compound	symmetry	system	method	remark	result	measured
SnC2N4	Pn-3m	-	DFT-PBEsol	without LO-TO splitting	highest Γ-point phonon frequency 2389 cm-1	-
ilmenite NiTiO3	R-3, no. 148	uniaxial strain ∥ [0001]: +2%	vdW-DF2	-	total magnetic moment per atom 0.40 μ_B/atom	unstrained NiTiO3 (R-3): saturation moment per atom 0.446 μB (in a saturating field, 1.5 K, pulsed-field magnetisation)
ReTi2S2Se4	P3m1, no. 156	-	rev-vdW-DF2	-	atomic volume 21.2 Å3/atom	-
InAlTeO2	Cm, no. 8	-	HSE06+D3(BJ)	-	density of electronic states g(E) within roughly 0.2 eV on either side of the Fermi level 0.091 states/eV per atom	-
ScNb2O6	P-1	-	DFT-r2SCAN	-	ρ_calc 5.071 g/cm3; mean distance to the closest neighbouring atom 1.999 Å; unit-cell parameter a 4.791 Å; b-axis length 5.720 Å; lattice constant c 7.838 Å	-
C4N5S3	P-1, no. 2	uniaxial strain ∥ [010]: -2%	rVV10	-	density of electronic states g(E) within roughly 0.4 eV on either side of the Fermi level 0.187 states/eV per atom; E_strained − E_unstrained 0.414 meV atom⁻¹; stress along the uniaxial loading direction (positive for tension) -0.430 GPa	-
Cs2FeBrF6	I4/mmm, no. 139	uniaxial strain ∥ [110]: +1.2%	DFT-HSE06	-	computed Eg 3.21 eV	-
KGaGeO4	I-4, no. 82	uniaxial strain ∥ [110]: -2%	DFT-r2SCAN	-	lattice constant c 22.86 Å; ρ_calc 3.560 g/cm3; mean distance to the closest neighbouring atom 1.878 Å; shortest bond length from Ge to its first coordination sphere 1.719 Å; longest Ge bond length in the first coordination shell 1.804 Å; strain averaged over the two transverse directions 0.743 %	-
In	I4/mmm, no. 139	uniaxial strain ∥ [001]: +1%	DFT-PBEsol	-	atomic volume 25.7 Å3/atom	unstrained In (I4/mmm): volume 25.49 Å³/atom (diffraction)
Au4Cu3Zn	I4/mmm, no. 139	-	MACE-MPA-0 (machine-learned potential)	-	atomic volume 15.3 Å3/atom	-
Si2H7NS	Cc, no. 9	(001) biaxial strain, ε = -0.75%	r2SCAN+rVV10	doubtful: the cells may differ in a second way, such as a distortion that only some of them made, so their differences needn't come from the stated change	computed smallest direct gap 3.348 eV	-
GeSb4S7	P-3m1, no. 164	(0001) biaxial strain, ε = +1.5%	r2SCAN0	-	computed Eg 1.49 eV	-